formula	space group	case	theory	remark	calculated lowest direct band-gap energy E_dir [eV]	measured
(11-20) ZnHgMgTe3 surface	P3m1	4.5-Å-thick slab	PBE	-	2.303	-
(11-20) YLa3O6 surface	P3m1	5.8-Å-thick slab	r2SCANh	-	3.667	-
ordered Hf0.5Zr0.5O2	I41/a	-	HSE06@PBE	-	6.249	-
(010) monoclinic NaOH surface	P21/m	8.4-Å-thick slab	PBEsol	-	2.751	-
(11-20) ordered Ga0.5Al0.5As surface	P3m1	4.0-Å-thick slab	PBE+D3	-	1.989	-
(100) rutile SnO2 surface	P42/mnm	11.9-Å-thick slab	HSE06	-	3.141	bulk SnO2 (P42/mnm): band gap 3.5 eV (approximate)
roquesite (InCuS2)	-	(110) facet, 3.9-Å-thick slab	PBEsol+D3	-	1.365	bulk InCuS2 (chalcopyrite, I-42d): band gap 1.5 eV
Ge2CO2	I-4m2	-	PBE0@PBE	-	3.568	-
pyrite-type CdSe2	-	-	PBE0@PBE	-	2.297	-
PbCdTe2	R-3m	(11-20) surface, 4.5 Å film	PBE	-	1.438	-
Bi2O2Se	I4/mmm	-	PBE0@PBE	-	2.910	-
SnSi5	P3m1	-	LDA	doubtful: the gap is so narrow that the bands may be crossed or inverted	0.267	-
(110) chalcopyrite InAgS2 surface	-	4.2-Å-thick slab	HSE06@PBE	-	3.131	bulk InAgS2 (tetragonal chalcopyrite, I-42d): band gap 1.87 eV
Cs2S3	Cmc21	(100) surface, 11.4 Å film	PBE0@PBE	-	3.296	-
WSSe	R3m	sheet, 1 layer	PBE+D3(BJ)	-	1.814	WSSe (alloy, P63/mmc): optical gap 1.77 eV (1 layer, micro-photoluminescence peak)
cinnabar HgTe	-	-	HSE06@PBE	-	0.939	HgTe (F-43m): band gap 0.0 eV (300 K)
(11-20) Ca2NCl surface	P-3m1	5.4-Å-thick slab	PBE	-	0.490	-
(11-20) hexagonal CdTe surface	-	9.2-Å-thick slab	HSE06@PBE	-	2.370	CdTe (P63mc): band gap 1.47 eV (film, UV-Vis absorption)
(001) tetragonal WPbO4 surface	-	6.0-Å-thick slab	PBE	-	3.601	bulk WPbO4 (I41/a): optical gap 3.8 eV (Urbach fit of room-temperature absorption edge)
(11-20) BiNaSSe surface	R3m	8.3-Å-thick slab	PBEsol	-	1.851	-
zinc-blende GaSb	F-43m	(110) surface, 4.3 Å film	PBE	-	1.415	bulk GaSb (zincblende, F-43m): band gap 0.67 eV (300 K)
Sn2AsBr	Pmn21	-	HSE03	-	1.098	-
ordered Ta0.5Nb0.5Fe2Al	R-3m	-	PBE	-	0.323	-
K2ClBr	R-3m	(11-20) surface, 4.5 Å film	PBE+D3(BJ)	-	4.273	-
GeSi2C2Sn	P3m1	(11-20) surface, 7.1 Å film	PBE+D3	doubtful: the gap is so narrow that the bands may be crossed or inverted	0.087	-
MgZnO2	P4/mmm	(110) surface, 12.7 Å film	HSE06	-	4.360	MgZnO2 (alloy, P63mc): band gap 4.5 eV (film)
beta-GaSe	P63/mmc	ultrathin sheet, 3L	HSE06@PBE	-	1.997	bulk GaSe (P63/mmc): smallest direct gap 1.97 eV (powder, diffuse reflectance)
delafossite InAgO2	R-3m	-	vdW-DF-cx	-	1.014	smallest direct gap 3.0 eV (3-layer polytype, powder, diffuse reflectance)
SnZrS4	P2/m	ultrathin sheet, 4L	PBE+D3(BJ)	doubtful: the gap is so narrow that the bands may be crossed or inverted	0.857	-
(10-10) Al3In3P3Sb2As surface	P31m	6.3-Å-thick slab	RPBE+D3	-	0.989	-
(11-20) Sr2F3Cl surface	R3m	4.2-Å-thick slab	PBEsol+D3(BJ)	-	5.760	-
SnPtSe	P213	-	PBE	-	0.694	-